Calculated properties

PBEsol run on CaGe2MgSi2 (R3m), uniaxial strain ∥ [1-100]: -1.5% finished: atomic volume = 20.8 Å^3/atom
SevenNet-0+D3(BJ) (machine-learned potential) run on Hf3S4Se2 (Cm) finished: atomic volume = 22.2 Å^3/atom
rVV10 run on Ge2Sc2Te5 (P-3m1) finished: atomic volume = 29.8 Å^3/atom
PBEsol run on pyrochlore bismuth pyrostannate, pressurized to 4.5 GPa finished: atomic volume = 13.3 Å^3/atom
PET-OMat-S+D3(BJ) (machine-learned potential) run on MgS (P3m1), -1% biaxial strain in the (0001) plane finished: atomic volume = 22.0 Å^3/atom [observed: unstrained MgS (Fm-3m): volume 17.61 Å³/atom (diffraction)]
PET-OMAD-S (machine-learned potential) run on AlAsPSb (P3m1) finished: atomic volume = 26.6 Å^3/atom
r2SCAN run on zinc-blende ZnO finished: atomic volume = 11.9 Å^3/atom [observed: ZnO (P63mc): volume 11.90 Å³/atom (293 K, diffraction)]
PBE run on rutile molybdenum(IV) oxide (P42/mnm), uniaxial strain ∥ [001]: +1.2% finished: atomic volume = 11.6 Å^3/atom [observed: unstrained MoO2 (P42/mnm): volume 11.02 Å³/atom (diffraction)]
MACE-MPA-0 (machine-learned potential) run on MoSi (Cmmm) finished: atomic volume = 14.2 Å^3/atom
PBE run on Ge (Pm-3m), at 10 GPa finished: atomic volume = 17.8 Å^3/atom [observed: Ge (Fd-3m) at ambient pressure: volume 22.64 Å³/atom (298 K, diffraction)]
PET-OMAD-S (machine-learned potential) run on NbO8TaW2 (Cmmm) finished: atomic volume = 11.4 Å^3/atom
PBEsol run on O6PbRu2Sr (Fm-3m), pressurized to 1.5 GPa finished: atomic volume = 12.0 Å^3/atom
PBEsol run on Cl6Cs2InLi (P4/mmm), uniaxial strain ∥ [110]: +3.6% finished: atomic volume = 28.4 Å^3/atom [observed: unstrained Cl6Cs2InLi (R-3m): volume 28.02 Å³/atom (diffraction)]
PBE run on Ga7P6As (Imm2), +2% uniaxial strain along [100] finished: atomic volume = 21.5 Å^3/atom
GFN1-xTB (tight binding) run on platinum(IV) sulfide (P-3m1) finished: atomic volume = 16.1 Å^3/atom [observed: volume 18.26 Å³/atom (diffraction)]
PBEsol run on carbon dioxide (Ima2) finished: atomic volume = 9.2 Å^3/atom [observed: CO2 (Pa-3): volume 14.82 Å³/atom (150 K, diffraction)]